DFT results

When tetragonal GaAgS2 ((110) in-plane biaxial strain of +3%) is calculated with PET-OMat-S (machine-learned potential), the V/N is 23 Å^3/atom. In the lab, unstrained GaAgS2 (I-42d) shows a volume of 21.15 Å³/atom (diffraction).
When PdPtZrY (F-43m) is calculated with r2SCAN meta-GGA, the V/N is 20 Å^3/atom.
We ran vdW-DF2 on WTiSiC3 (P3m1) and found that its V/N is 13 Å^3/atom.
We ran PET-OMAD-S (machine-learned potential) on Au2ZnPt (I4/mmm) and found that its V/N is 16 Å^3/atom.
When NbWC2 (R3m) is calculated with HSE12s+SOC, the V/N is 11 Å^3/atom.
We ran r2SCAN meta-GGA on Si2N2O (Cmc21) (-3% biaxial strain in the (010) plane) and found that its V/N is 11 Å^3/atom. In experiments on unstrained Si2N2O (Cmc21), the volume is 11.76 Å³/atom (diffraction).
When MgMo2O4 (Fd-3m) (at 9 GPa) is calculated with PET-OMAD-S (machine-learned potential), the V/N is 10 Å^3/atom.
We ran SG4 on SnZn2Se3S (Cm) and found that its V/N is 24 Å^3/atom.
When SnCu2MgTe4 (P-42m) is calculated with DFT (PBEsol), the V/N is 29 Å^3/atom.
We ran DFT (PBEsol) on ordered Hf0.75Ti0.25C (Pmmm) and found that its V/N is 12 Å^3/atom.
When Ga6InAs5Sb2 (Imm2) ((001) in-plane biaxial strain of +2%) is calculated with r2SCAN meta-GGA, the V/N is 26 Å^3/atom.
When VZr3Ti2N6 (P-3m1) is calculated with N12, the V/N is 10 Å^3/atom.